{"compound": "2H-tungsten diselenide", "method": "rev-vdW-DF2", "elastic stiffness coefficient c33 [GPa]": 49.85, "elastic stiffness coefficient c44 [GPa]": 17.14, "Poisson's ratio (Voigt–Reuss–Hill average)": 0.201, "experimental value": "WSe2 (2H, P63/mmc): C33 = 52.1 GPa (few layers, 300 K, Raman spectroscopy with linear chain analysis), C44 = 18.6 GPa (few layers, 300 K, Raman spectroscopy with linear chain analysis)"}
{"compound": "HfNbC2", "space_group": "P4/mmm", "system": "+4.5% biaxial strain in the (001) plane", "method": "r2SCAN", "computed bandgap [eV]": 0.00}
{"compound": "C1 Ge2 Si1", "space_group": "Pmm2", "system": "uniaxial [010] strain of +1%", "method": "PBE", "remark": "without LO-TO splitting", "top zone-centre optical mode [cm^-1]": 738}
{"compound": "As1 Nb4 P5 Ta2", "space_group": "Cm", "method": "PBE", "average volume per atom [Å³ per atom]": 16.2}
{"compound": "Ga1 In3 Te4", "space_group": "I-42m", "method": "PET-MAD-S 1.6 (machine-learned potential)", "average volume per atom [Å³ per atom]": 32.0}
{"compound": "bismuth trisulfide (Bi2S3)", "space_group": "R-3m", "system": "in the unit cell of Bi2Se3", "method": "PBE+D3(BJ)", "remark": "doubtful", "harmonic mean of the directional hole effective masses [m0]": 0.722}
{"compound": "Co2 Ni3 Ru1 Si3", "space_group": "Amm2", "system": "in the unit cell of RuPd2Ni3Si3", "method": "RPBE", "magnetic moment [μ_B/atom]": 0.20}
{"compound": "As1 P1", "system": "2D sheet", "method": "HSE06@PBE", "electron affinity [eV]": 3.64}
{"compound": "Al3 Zn5", "space_group": "F222", "method": "PET-OMat-S (machine-learned potential)", "remark": "without LO-TO splitting", "top zone-centre optical mode [cm^-1]": 266}
{"compound": "Mo1 N2 W1", "space_group": "P3m1", "method": "PBE", "E_f [eV per atom]": -0.32}
{"compound": "MoZn3", "space_group": "Pm-3m", "method": "rSCAN", "density of states within about 0.2 eV of the Fermi energy [states/eV per atom]": 0.223, "avg. Fermi velocity vF [10⁵ m/s]": 5.032}
{"compound": "titania (TiO2)", "space_group": "Fd-3m", "method": "LAK", "electron effective mass [m0]": 1.02, "experimental value": "TiO2 (anatase, I41/amd): electron mass = 1 m_e (approximate)"}